DFT results

compound	space group	experiment	theory	remark	result
triclinic Na4TiO4 (sodium orthotitanate)	No. 2	-	HSE06 hybrid DFT	-	calculated least direct gap 4.98 eV; density 2.68 g/cm³; energy above competing phases -63 meV/atom
monoclinic Hg4SiS6	No. 9	density 6.67 g/cm³ (monoclinic)	HSE06 hybrid DFT	-	calculated least direct gap 1.34 eV; calculated band gap with spin-orbit coupling 1.30 eV; density 6.42 g/cm³; energy above competing phases 11 meV/atom
orthorhombic CdIn4Sb4S	No. 44	-	HSE06 hybrid DFT	-	calculated least direct gap 0.39 eV
monoclinic YMoN3	No. 15	-	HSE06 hybrid DFT	-	calculated least direct gap 3.23 eV
cristobalite-type BAsO4	I-4	-	HSE06 hybrid DFT	-	calculated least direct gap 7.24 eV
tetragonal AgZnInTe3	No. 122	-	HSE06 hybrid DFT	-	calculated least direct gap 1.27 eV
perovskite TlCrO3	-	-	r2SCAN+U	-	calculated least direct gap 0.73 eV
hexagonal CsSmO2	No. 194	-	HSE06 hybrid DFT	4f levels left out	calculated least direct gap 4.36 eV; calculated band gap with spin-orbit coupling 4.22 eV
cubic Y2Si2O7 (YDS)	No. 227	-	HSE06 hybrid DFT	-	calculated least direct gap 6.82 eV; calculated band gap with spin-orbit coupling 6.71 eV
monoclinic Cu2ZnSiTe2Se2	No. 5	-	HSE06 hybrid DFT	-	calculated least direct gap 1.39 eV; calculated band gap with spin-orbit coupling 1.24 eV; density 5.46 g/cm³; energy above competing phases 16 meV/atom
AgIn3As2S2	P-4m2	-	HSE06+D3	-	calculated least direct gap 0.79 eV; calculated band gap with spin-orbit coupling 0.73 eV; density 5.42 g/cm³; energy above competing phases 43 meV/atom
tetragonal NdVO4 (neodymium orthovanadate)	No. 141	band gap 3.72 eV (optical absorption)	HSE06 hybrid DFT	4f levels left out	calculated least direct gap 4.61 eV
hexagonal CsDyS2	No. 194	-	HSE06 hybrid DFT	4f levels left out	calculated least direct gap 3.74 eV
CdGa2SnAs4	I-42m	-	HSE06+D3	-	calculated least direct gap 0.80 eV; calculated band gap with spin-orbit coupling 0.68 eV; density 5.68 g/cm³; energy above competing phases 23 meV/atom
rhombohedral In6WO12	No. 148	-	DFT (PBEsol)	-	calculated least direct gap 2.11 eV
tetragonal Gd2O2(SeO4)	No. 121	-	HSE06 hybrid DFT	-	calculated least direct gap 5.76 eV; calculated band gap with spin-orbit coupling 5.55 eV
monoclinic BaZn2(AsO4)2	No. 14	-	HSE06 hybrid DFT	-	calculated least direct gap 4.95 eV
rhombohedral RbNdS2	No. 166	-	HSE06 hybrid DFT	4f levels left out	calculated least direct gap 3.63 eV; calculated band gap with spin-orbit coupling 3.07 eV
tetragonal AgHg2InSe4	No. 121	-	HSE06 hybrid DFT	-	calculated least direct gap 0.36 eV; calculated band gap with spin-orbit coupling 0.27 eV
monoclinic Li3TaO4 (trilithium tantalate)	No. 13	Li3TaO4 (alloy, Fm-3m): smallest direct gap 4.95 eV (diffuse reflectance)	HSE06 hybrid DFT	-	calculated least direct gap 6.32 eV
orthorhombic KBi2CuS4	No. 36	-	HSE06 hybrid DFT	-	calculated least direct gap 1.42 eV; calculated band gap with spin-orbit coupling 0.64 eV
Ca4IrO6	R-3c	-	HSE06 hybrid DFT	-	calculated least direct gap 1.39 eV; density 5.31 g/cm³; energy above competing phases 22 meV/atom
InTaO3	C2/m	-	HSE06 hybrid DFT	-	calculated least direct gap 2.49 eV; calculated band gap with spin-orbit coupling 2.41 eV
monoclinic LiSO3F (lithium fluorosulfate)	No. 12	-	r2SCAN meta-GGA	-	calculated least direct gap 6.81 eV
chalcopyrite lithium aluminum ditelluride	-	-	HSE06 hybrid DFT	-	calculated least direct gap 3.13 eV; calculated band gap with spin-orbit coupling 2.89 eV
cubic Cs2SiF6 (caesium hexafluorosilicate)	No. 225	-	HSE06 hybrid DFT	-	calculated least direct gap 9.56 eV
rhombohedral In2(CN2)3	No. 167	-	HSE06 hybrid DFT	-	calculated least direct gap 3.37 eV; calculated band gap with spin-orbit coupling 3.37 eV
monoclinic MgHg2Te3	No. 9	-	r2SCAN meta-GGA	-	calculated least direct gap 0.64 eV
trigonal TiO2 (titanium(IV) oxide)	No. 164	TiO2 (anatase, I41/amd): smallest direct gap 3.5 eV; TiO2 (α): density 4.14 g/cm³	HSE06 hybrid DFT	-	calculated least direct gap 4.60 eV; density 3.15 g/cm³; energy above competing phases 161 meV/atom
tetragonal LuBiO4	No. 125	-	r2SCANh	-	calculated least direct gap 2.03 eV; density 9.90 g/cm³; energy above competing phases -11 meV/atom
monoclinic GdMnTeO6	No. 15	-	HSE06 hybrid DFT	-	calculated least direct gap 3.28 eV
orthorhombic Mg2AsN3	No. 44	-	HSE06 hybrid DFT	-	calculated least direct gap 2.65 eV